1. Mn₅Co₃Sb₄ (P-43m): DFT-r2SCAN volume 16.9 Å³/atom
2. Zr₅Zn₃ (P6₃/mcm): DFT-PBE volume 19.9 Å³/atom
3. Ca₃Ag₄Pb₂ (P-6m2): DFT-r2SCAN volume 24.9 Å³/atom
4. Fe2IrTcO8 (Cmm2): DFT-r2SCAN volume 10.4 Å³/atom
5. NaCl-type LiI: r2SCAN+D4 volume 26.8 Å³/atom [experimental value: volume = 27.00 Å³/atom (diffraction)]
6. Li₂SiTeO₆ (C222₁): r2SCAN+rVV10 volume 9.9 Å³/atom
7. (C₂H₃N₃)₂(I₂) (P-1): r2SCAN+D4 volume 13.8 Å³/atom
8. TiNiSi-type TiPtGe: DFT-r2SCAN volume 15.6 Å³/atom